Computed values

formula, space group, case, experiment, theory, result
CaTaPd4P4, C2/m, -, -, DFT-r2SCAN, calculated density 7.684 g/cc; mean distance to the closest neighbouring atom 2.381 angstrom; unit cell dimension a 11.18 angstrom; b lattice parameter 3.908 angstrom; unit cell dimension c 8.237 angstrom; angle between the a and c axes of the conventional cell 112.2 °
Nb4PtZn, C2/m, -, -, DFT (LDA), calculated density 10.74 g/cc; mean distance to the closest neighbouring atom 2.769 angstrom; unit cell dimension a 9.651 angstrom; b lattice parameter 3.678 angstrom; unit cell dimension c 5.763 angstrom; angle between the a and c axes of the conventional cell 107.2 °
PtPdTi2Ge4, Pm, -, -, DFT-PBE, calculated density 8.408 g/cc; mean distance to the closest neighbouring atom 2.603 angstrom; unit cell dimension a 5.725 angstrom; b lattice parameter 3.698 angstrom; unit cell dimension c 6.416 angstrom; angle between the a and c axes of the conventional cell 90.04 °
ordered WGe0.5Si0.5O4, C2/m, -, -, DFT-PBE, calculated density 8.175 g/cc; mean distance to the closest neighbouring atom 1.856 angstrom; unit cell dimension a 9.325 angstrom; b lattice parameter 5.559 angstrom; unit cell dimension c 4.678 angstrom; angle between the a and c axes of the conventional cell 92.34 °
orthorhombic lanthanum yttriate, -, initial space group Pna21, "a = 6.086, b = 8.511, c = 5.89 Å (powder, diffraction, on the paper's own axes)", DFT-r2SCAN, calculated density 6.003 g/cc; mean distance to the closest neighbouring atom 2.276 angstrom; unit cell dimension a 6.087 angstrom; b lattice parameter 8.524 angstrom; unit cell dimension c 5.881 angstrom; d_min(Y–any atom) 2.241 angstrom
fluorite-type platinum dialuminide, Fm-3m, -, "density 7.963 g/cm³ (X-ray), a = 5.922 Å (cubic)", DFT-PBEsol, calculated density 8.071 g/cc; mean distance to the closest neighbouring atom 2.553 angstrom; unit cell dimension a 5.896 angstrom; average of the 8 shortest interatomic distances from the Pt site 2.553 angstrom
Ga6N5As, P3m1, -, -, DFT-PBEsol, calculated density 6.068 g/cc; mean distance to the closest neighbouring atom 1.988 angstrom; unit cell dimension a 3.261 angstrom; unit cell dimension c 16.74 angstrom; average of the 4 shortest interatomic distances from the N site 1.973 angstrom
NbTi2Al6, C222, -, -, DFT-r2SCAN, calculated density 3.881 g/cc; mean distance to the closest neighbouring atom 2.709 angstrom; unit cell dimension a 4.981 angstrom; b lattice parameter 8.637 angstrom; unit cell dimension c 6.973 angstrom; average of the 10 shortest interatomic distances from the Ti site 2.813 angstrom
MgS, P63mc, -, "MgS (cubic, Fm-3m): density 2.68 g/cm³ (298 K)", DFT (LDA), calculated density 2.133 g/cc; mean distance to the closest neighbouring atom 2.423 angstrom; unit cell dimension a 3.967 angstrom; unit cell dimension c 19.32 angstrom; average of the 4 shortest interatomic distances from the Mg site 2.425 angstrom
InScPI, P-6m2, -, -, rev-vdW-DF2, calculated density 4.267 g/cc; mean distance to the closest neighbouring atom 2.683 angstrom; unit cell dimension a 3.927 angstrom; unit cell dimension c 18.51 angstrom; average of the 4 shortest interatomic distances from the P site 2.464 angstrom
gallium(III) phosphide (GaP), P63/mmc, -, "GaP (cubic, F-43m): density 4.138 g/cm³ (300 K)", DFT (LDA), calculated density 5.144 g/cc; mean distance to the closest neighbouring atom 2.534 angstrom; unit cell dimension a 3.533 angstrom; unit cell dimension c 6.016 angstrom; d_min(Ga–any atom) 2.534 angstrom
RbInSiO4, P63, -, -, DFT-PBE, calculated density 3.859 g/cc; mean distance to the closest neighbouring atom 1.903 angstrom; unit cell dimension a 5.547 angstrom; unit cell dimension c 9.443 angstrom; average of the 4 shortest interatomic distances from the In site 2.053 angstrom